DFT results

Within r2SCAN0, MgBe₂F₆ (C2, #5) is found to have an atomic volume of 12.8 Å³ per atom.
Within r2SCAN+rVV10, CsMgFeS₃ (Cmcm, #63) is found to have an atomic volume of 24.7 Å³ per atom.
Within r2SCAN+rVV10, CsCu₃S₂ (P3̄m1, #164) is found to have an atomic volume of 26.2 Å³ per atom.
Li₆Mn₅O₁₂ (P3̄1m, #162) was studied in r2SCAN+U, where its atomic volume equals 9.5 Å³ per atom.
Sm₃MnPO₃Te (P4/nmm, #129) was studied in r2SCAN, where its atomic volume equals 18.9 Å³ per atom.
Within r2SCAN+rVV10, SrPtAl₃ (I4mm, #107) is found to have an atomic volume of 20.6 Å³ per atom.
lutetium oxyfluoride (P4/nmm, #129) was studied in r2SCAN, where its atomic volume equals 13.0 Å³ per atom.
CsCuCo₂O₆ (P1̄, #2) was studied in r2SCAN, where its atomic volume equals 14.7 Å³ per atom.
Ni₅MnO₆ (P3̄m1, #164) was studied in r2SCAN+U, where its atomic volume equals 9.4 Å³ per atom.
Cr₄FeGaSi₂ (I4/mcm, #140) was studied in r2SCAN, where its atomic volume equals 13.0 Å³ per atom.
CsAgCl2 (P4/mbm) was studied in r2SCAN+rVV10, where its atomic volume equals 32.1 Å³ per atom. In experiments on CsAgCl2 (Cmcm), the volume is 29.84 Å³/atom (diffraction).
(SCl3)2(S2O7) (C2) was studied in r2SCAN+D4, where its atomic volume equals 21.2 Å³ per atom.